Simulation summary

At the r2SCAN+D3(BJ)-ATM level, a neutral Si-site vacancy in TaNb₄Cu₄Si₄ in I4/m (26 atoms/cell) shows a DOS near E_F (about ±0.4 eV) of 0.413 states/eV per atom. According to HSE06, the (010) surface of Cs2SnZn2Te4 in C2/m (6.7 Å film) has a surface energy of 0.26 J/m². According to MACE-MPA-0 (machine-learned potential), VWCo2Ge2 in Pmn21 has a B_0 of 220 GPa. At the HSEsol level, SrBiO₂Cl in P2₁/m shows a computed direct band gap of 5.005 eV and a hole effective mass (harmonic mean over directions) of 1.494 mₑ. When SrBiO2Cl (Cmcm) is measured, the band gap is 3.5 eV (powder). According to HSE12, a neutral Al vacancy (site 1 of 4) in NbMoAg2Al4 in Pmm2 (32-atom cell) has a DOS near E_F (about ±0.4 eV) of 0.502 states/eV per atom. At the HSE06 level, Ru₆Pt in P-3m1 shows a B_0 of 347 GPa. According to BEEF-vdW, a (100)-oriented Ni₃Cu₄ surface in C2/m (8.2 Å slab) (remark: doubtful: it includes the strain energy of another functional's geometry) has a surface energy of 1.68 J/m². According to HSE06, a neutral O interstitial in Ga5AlAs5Sb in Pm (24-atom cell) has a computed widest DOS gap near the Fermi level E_F of 1.069 eV and a computed E_gap (HOMO-LUMO) of 1.069 eV. According to r2SCAN+rVV10, Pb₂TeSe in Pmmm has a formation energy from the elements of -0.57 eV per atom. According to HSE03, a neutral In-site vacancy in Ag₉ZnIn₂ in P4/mmm (24 atoms/cell) has a DOS near E_F (about ±0.4 eV) of 0.255 states/eV per atom. At the r2SCAN level, a neutral Zn-site vacancy (site 2 of 5) in MgZn₅Se₂Te₄ in P3m1 (36 atoms/cell) shows an avg. 1NN radial relaxation around the defect (+ outward, − inward) of -0.179 Å and a largest atomic shift in the host crystal of 0.249 Å. According to PET-OMAD-S (machine-learned potential), Y2HfGa2 in P4/mbm has a lowest zone-center optical phonon frequency (negative if imaginary) of 61.89 cm^-1. According to r2SCAN+rVV10, the (10-10) surface of LaNi2Ga in P63/mmc (10.8 Å film) (remark: doubtful) has a DOS near E_F (about ±0.2 eV) of 0.702 states/eV per atom. At the optB88-vdW level, a 2D sheet of Sn₂Se₃Te in Pm (2 ML) shows a DOS near E_F (about ±0.2 eV) of 0.116 states/eV per atom. At the WC level, a neutral Po-site vacancy in BaCdOPo in P6₃mc (pure-element reservoirs, 32-atom supercell) (remark: doubtful: it includes the strain energy of another functional's geometry) shows an energy of formation of 1.59 eV. According to HSE06, CsRb₃Pd₂Se₄ in Cm has a cell volume per atom of 30.6 Å^3/atom. At the r2SCAN+D3(BJ) level, Ta₂GaC MAX phase shows a DOS near E_F (about ±0.4 eV) of 0.331 states/eV per atom. At the r2SCAN+SOC level, Hf₄MoPd₃ in P4/mmm shows a computed bandgap energy of 0.00 eV. At the BEEF-vdW level, Sc₆Ru₅ in Immm shows a DOS near E_F (about ±0.4 eV) of 0.736 states/eV per atom. At the r2SCAN+D3(BJ) level, Ga₂S₅ in C2/m shows a cell volume per atom of 21.2 Å^3/atom. At the LDA level, Si-site Mn in Cr3Si-type Nb₃Si (25% Mn substitution) shows a DOS near E_F (about ±0.4 eV) of 0.890 states/eV per atom. At the HSE06 level, a (110)-oriented Zn₂PAt surface in I-42d (6.3 Å slab) shows a VBM depth below vacuum of 6.49 eV. According to HSE06, a (110)-oriented Zr₄NbPd₃ surface in P4/mmm (12.0 Å slab) has a vacuum work function of 3.91 eV. At the r2SCAN+rVV10 level, a neutral As antisite on the Al site (site 7 of 7) in InAl₇P₄As₄ in Pm (32 atoms/cell) shows a computed widest DOS gap near the Fermi level E_F of 0.315 eV and a computed E_gap (HOMO-LUMO) of 0.315 eV.